First-principles data

When LiAgCl2 [#31] (biaxially strained by +0.5% in the (001) plane) is calculated with PBE, the lattice constant a is 4.095 Å, the lattice constant b is 7.238 Å and the lattice constant c is 6.544 Å.

We ran PBE on Sb incorporated on the Sn sublattice in CaLa2SnO6 [#148] (1 out of 4) and found that its lattice constant a is 6.027 Å, its lattice constant c is 14.46 Å, its mean distance from the doped site to its 6 nearest neighbours is 2.148 Å and its change in volume per atom is 1.103 %.

Experiment gives SbAs (R3m) a = 4.066, c = 10.889 Å (single crystal, 295 K, single-crystal X-ray diffraction). Experiment gives SbAs (allemontite, R-3m) a density of 6 g/cm³. When SbAs (antimony arsenide) [#160] is calculated with PBEsol, the lattice constant a is 4.057 Å, the lattice constant c is 10.46 Å, the density is 6.573 g/cm³, the mean distance to the nearest neighbour is 2.736 Å and the mean distance from Sb to its 3 nearest neighbours is 2.736 Å.

When GeSi3 [P-6m2] is calculated with PBEsol, the lattice constant a is 3.874 Å and the lattice constant c is 12.78 Å.

When Bi substituting for Te in α-GeTe [R3m] (under +1% of biaxial strain in the (0001) plane, 1 in 16) is calculated with PBEsol, the lattice constant a is 4.197 Å, the lattice constant c is 10.27 Å, the mean distance from the doped site to its 6 nearest neighbours is 2.950 Å and the change in volume per atom is -0.712 %.

We ran PBE on Al incorporated on the Zn sublattice in ordered Mg0.5Cd0.25Zn0.25O [#99] (1 out of 4) and found that its lattice constant a is 3.055 Å, its lattice constant c is 9.695 Å, its mean distance from the doped site to its 5 nearest neighbours is 1.919 Å and its change in volume per atom is 2.509 %.

We ran r2SCAN on Sb substituting for Si (site 5 of 6) in Si3CGe2 [P3m1] (5.56% Sb) and found that its lattice constant a is 3.666 Å, its lattice constant c is 18.34 Å, its mean distance from the doped site to its 4 nearest neighbours is 2.644 Å and its change in volume per atom is 1.902 %.

We ran PBEsol on In4Ga2PSb5 [#156] and found that its lattice constant a is 4.423 Å, its lattice constant c is 21.93 Å, its density is 5.535 g/cm³, its mean distance to the nearest neighbour is 2.663 Å and its mean distance from P to its 4 nearest neighbours is 2.588 Å.

We ran PBEsol on ordered Ge0.625Si0.375 [#1] and found that its lattice constant a is 3.952 Å, its lattice constant b is 6.837 Å and its lattice constant c is 6.843 Å.

We ran PBE on zinc-blende Si0.5Ge0.5 and found that its lattice constant a is 5.597 Å, its density is 3.816 g/cm³, its mean distance to the nearest neighbour is 2.424 Å and its shortest distance between two atoms other than H is 2.424 Å.

When HfGeO4 [Cmmm] is calculated with PBE, the lattice constant a is 6.564 Å, the lattice constant b is 6.700 Å, the lattice constant c is 3.073 Å, the density is 7.743 g/cm³, the mean distance to the nearest neighbour is 1.959 Å and the mean distance from Ge to its 6 nearest neighbours is 1.955 Å.

When Hg incorporated on the Al sublattice in In2AlAs2Sb [#156] (1 out of 4) is calculated with PBEsol, the lattice constant a is 4.322 Å, the lattice constant c is 10.71 Å, the mean distance from the doped site to its 4 nearest neighbours is 2.725 Å and the change in volume per atom is 1.019 %.